DFT results

With DFT-HSE06, we obtain for AgScSeS (space group R3m) a calculated band gap Eg of 2.0 eV.

With DFT-HSE06, we obtain for Na2ReN3 (space group Cmc2_1) a calculated band gap Eg of 2.7 eV.

Calculations on KFeF4 (space group Cmcm) with r2SCAN+rVV10 yield a calculated band gap Eg of 2.4 eV.

With DFT-r2SCAN, we obtain for ScCrO4 (space group I4_1/amd) a calculated band gap Eg of 0.0 eV.

Calculations on CdAl2Se4 (cadmium aluminum selenide) (space group Pc) with HSEsol yield a calculated band gap Eg of 3.0 eV. As measured, CdAl2Se4 (I-4) has an optical gap of 2.95 eV (assuming a direct transition, at room temperature, by optical transmittance and reflectance, on a single crystal).

With DD-RSH-CAM with spin-orbit coupling, we obtain for K2PtH4 (space group I4/mmm) a calculated band gap Eg of 5.5 eV.

Calculations on RuPt2Al3 (space group P-3m1) with DFT-r2SCAN yield a calculated band gap Eg of 0.0 eV.

Calculations on Li2ZnSiSe4 (space group Pc) with HSEsol yield a calculated band gap Eg of 3.7 eV.